Simulation summary

Ag2F5 (space group P-1) was studied in DFT (r2SCAN), where its atomic volume equals 13.9 Å³/atom. In experiments on it, the volume is 13.96 Å³/atom (diffraction).